DFT results

| crystal | symmetry | system | functional | result | measured |
|---|---|---|---|---|---|
| BiSbS3 | - | sheet | PBE | average nearest-neighbor distance 2.729 Å; vertical distance between the top and bottom atoms 6.599 Å; cell length a 3.987 Å; unit-cell parameter b 6.914 Å; average first-shell bond length around the S site 2.834 Å | - |
| YIn7N8 | P4/mmm, tetragonal | - | PET-OMat-S (machine-learned potential) | atomic volume 13 A^3/atom | - |
| K2Li8TaNbO10 | P1, triclinic | biaxially strained by +0.8% in the (010) plane | LDA | calculated min. direct gap 4.160 eV | - |
| HfW3S4O4 | Cmmm, orthorhombic | - | PBE | ΔHf -1.3 eV/atom | - |
| Pd (palladium) | - | - | r²SCAN | incompressibility 186 GPa | bulk modulus = 180.8 GPa (298 K, isothermal) |
| TaAl3 | I4/mmm | on the lattice of VAl3 | r²SCAN | stiffness matrix element C33 389.5 GPa; stiffness matrix element C44 151.5 GPa; Poisson's ratio (Voigt–Reuss–Hill average) 0.204; longitudinal sound speed in the polycrystalline material 7.167 km s⁻¹; polycrystalline shear wave velocity 4.372 km s⁻¹; Debye temperature from elastic constants 590.7 K | - |
| MgSc2V2Cd | Cmmm | +1.6% biaxial strain in the (001) plane | PBE | atomic volume 20 A^3/atom | - |
| SrCaZr2O6 | P4/mmm, tetragonal | - | HSE06@PBE | calculated min. direct gap 5.615 eV | - |
| Co2AlGa | Fm-3m | on the lattice of Co2MnGa | PBEsol | stiffness matrix element C44 146.6 GPa; largest single-site spin moment (m_max) 0.000 μ_B; Poisson's ratio (Voigt–Reuss–Hill average) 0.288; longitudinal sound speed in the polycrystalline material 6.632 km s⁻¹; polycrystalline shear wave velocity 3.620 km s⁻¹; Debye temperature from elastic constants 537.6 K | - |
| InTe (indium(II) telluride) | P63/mmc, hexagonal | biaxially strained by -3.6% in the (0001) plane | r2SCAN+rVV10 | calculated min. direct gap 1.378 eV | InTe (P63/mmc): band gap = 2.1 eV (film, 1 layer, scanning tunnelling spectroscopy) |
| CdSn2ZnO4 | P4mm, tetragonal | P = 2 GPa | LDA | atomic volume 14 A^3/atom | - |
| Sr2NbZrO6 | P4/mmm, tetragonal | - | PBE+U | incompressibility 162 GPa | - |